DFT results

Within PET-MAD-S 1.6 (machine-learned potential), Rb2MgPo2 (space group Ibam) is found to have a formation energy from the elements of -1.09 eV per atom. Within HSE06+D3(BJ), C10H4Cl5NO2S (space group P-1, #2) (-3% axial strain along [001] at fixed cross-section) (remark: without LO-TO splitting) is found to have a highest-frequency Γ mode without LO–TO splitting of 3236 1/cm. Within rev-vdW-DF2, PbCl2-type SnCl2 (starting from the P21/c structure) is found to have a ΔE relative to Pnma of -0.01 meV atom⁻¹. Within WC, intermetallic NiFe (space group Pm-3m, #221) is found to have a magnetic moment per atom of 1.75 μB/atom. When NiFe (alloy, Fm-3m) is measured, the saturation moment per atom is 1.64 μB (magnetic induction). Within HSE06, intermetallic Y2Au2In (space group P4/mbm, #127) (remark: doubtful: it includes the strain energy of another functional's geometry) is found to have a formation energy from the elements of -0.89 eV per atom. Within PBEsol, Ba2Mg4Cu2ZnCd (space group P4mm, #99) is found to have a V/N of 24.8 A^3/atom. Within WC, intermetallic HfFeAl5 (space group P4/mmm, #123) is found to have an electronic DOS in a window of about ±0.2 eV centered on the Fermi energy of 0.388 states/eV per atom. N (space group R-3c, #167) (under an applied pressure of 2 GPa) was studied in HSE06+D3, where its mean nearest-neighbour distance equals 1.101 Å, its smallest first-neighbour distance of nitrogen equals 1.101 Å and its longest N–neighbour distance in the first coordination sphere equals 1.101 Å. Within PBEsol, Tl2TeO4 (space group I4/mmm, #139) is found to have a formation energy from the elements of -0.89 eV per atom. HgMg4Se2Te3 (space group R3m) (+0.8% uniaxial strain along [11-20]) was studied in r2SCAN, where its average electron effective mass equals 0.15 m_0. Within HSE06, Nb2SnS6 (space group C2/m) (remark: doubtful: it includes the strain energy of another functional's geometry) is found to have a formation energy from the elements of -0.85 eV per atom. Within LDA, intermetallic CrIr7 (space group Fm-3m, #225) (biaxial ε_∥ = +3%, (111) plane) is found to have an electronic DOS in a window of about ±0.2 eV centered on the Fermi energy of 0.941 states/eV per atom, a spin polarization near the Fermi level of 11.47 %, a highest spin moment of any atom of 1.594 μB, a MAE density (easy axis if positive) of 0.239 MJ/m³, a M_orb for the most magnetic atomic species of 0.070 μB and an E_strained − E_unstrained of 59.05 meV atom⁻¹.